Calculated properties

As measured, Zn2V2O7 (C2/m) has a volume of 12.71 Å³/atom (diffraction).
Q: What does PET-MAD-S 1.6 (machine-learned potential) give for beta-zinc pyrovanadate?
A: The atomic volume is 12 Å^3/atom.

As measured, PbS (Fm-3m) has a volume of 26.06 Å³/atom (250 K, diffraction).
Q: What does MACE-MPA-0 (machine-learned potential) give for galena (lead sulfide)?
A: The atomic volume is 27 Å^3/atom.

Task: estimate the PBE+D3(BJ) result for 1T-hafnium diselenide [P-3m1].
Answer: atomic volume 24 Å^3/atom

Task: estimate the r2SCAN+D3(BJ) result for ordered Hf0.75Zr0.25Se2 [C2/m].
Answer: atomic volume 25 Å^3/atom

Task: estimate the DFT (PBE) result for ordered Mg0.5Zn0.5O [Pmn2_1].
Answer: atomic volume 12 Å^3/atom

Task: estimate the rev-vdW-DF2 result for chromium sulfide bromide [Pmmn].
Answer: atomic volume 22 Å^3/atom

Q: What does DFT (PBE) give for AgAlSeTe [Cc]?
A: The atomic volume is 28 Å^3/atom.

Q: What does DFT (PBE) give for CsAuI2Cl [I4/mmm]?
A: The atomic volume is 41 Å^3/atom.